{"compound": "Hf3Rh2Al3", "space_group": "P-62m", "method": "LDA", "electronic density of states near the Fermi level (within about 0.4 eV) [states/eV per atom]": 0.512}
{"compound": "triclinic Ge1 Nb4 Se8", "space_group": "P-1", "system": "neutral Se vacancy (site 1 of 4), 26-atom supercell, elemental reference states", "method": "r2SCAN+rVV10", "formation energy [eV]": 3.3}
{"compound": "Ti2Ag3", "space_group": "P4/nmm", "system": "(110) surface, 9.4 Å film", "method": "rMS-RPBEl", "magnetization M [μ_B/atom]": 0.4}
{"compound": "orthorhombic Pb1 Rb2 Te2", "space_group": "Ibam", "system": "neutral Rb vacancy, 30-atom supercell, elemental reference states", "method": "LDA", "remark": "doubtful: it includes the strain energy of another functional's geometry", "formation energy [eV]": 2.3}
{"compound": "As2 Co2 Ni3", "system": "(010) surface slab, thickness ≈ 11 Å, indices referred to the ordered cell, Mn substituted for the outermost Co", "method": "PBEsol", "magnetization M [μ_B/atom]": 0.5}
{"compound": "monoclinic Al1 Ba1 Cu2", "space_group": "C2/m", "method": "PET-OMat-S (machine-learned potential)", "shear modulus (VRH average) [GPa]": 19.41, "polycrystalline Young's modulus (Hill) [GPa]": 51.00, "Hill-averaged Poisson ratio": 0.314, "longitudinal sound velocity vl (polycrystalline) [km/s]": 3.700, "transverse acoustic velocity vT in polycrystalline form [km/s]": 1.926, "θD from elastic constants [K]": 225.2}
{"compound": "tetragonal ordered Rb0.5Li0.5Cl", "space_group": "P4/nmm", "system": "neutral Li self-interstitial, 32-atom supercell, elemental reference states", "method": "vdW-DF3-opt2", "remark": "doubtful: it includes the strain energy of another functional's geometry", "formation energy [eV]": 1.5}
{"compound": "orthorhombic As1 Ga2 In1 Sb2", "space_group": "Imm2", "system": "Si at the As position, 20% Si substitution", "method": "HSE06", "remark": "doubtful: differences from other cells or methods may come from unequal k-meshes, smearings or other settings", "theoretical largest energy gap near the Fermi level [eV]": 0.627}
{"compound": "triclinic SrSiO3 (strontium metasilicate)", "space_group": "P-1", "system": "Sn at the Si position (site 3 of 3), 1 out of 6", "method": "HSE06", "theoretical largest energy gap near the Fermi level [eV]": 4.949, "theoretical energy separation between the highest filled and lowest empty states [eV]": 4.949}
{"compound": "monoclinic Cl7 K1 Mo2 O2", "space_group": "C2/c", "system": "Se at the Cl position (site 4 of 4), 1 out of 14", "method": "r2SCAN", "total spin magnetic moment of the cell [Bohr magnetons]": 3, "maximum site-projected spin moment [Bohr magnetons]": 0.463}
{"compound": "tetragonal Cu2 Ga1 In1 Te4", "space_group": "I-42m", "method": "HSE06", "theoretical largest energy gap near the Fermi level [eV]": 0.817, "theoretical energy separation between the highest filled and lowest empty states [eV]": 0.817, "experiment": "Cu2 Ga1 In1 Te4 (alloy, I-42d): band gap = 1.27 eV (film, optical absorption)"}
{"compound": "Sc2S3", "space_group": "P-3m1", "method": "LDA", "remark": "doubtful: it includes the strain energy of another functional's geometry", "ΔHf [eV/atom]": -2.0, "experiment": "Sc2S3 (Fddd): formation enthalpy = -1171.5 kJ/mol (298 K)"}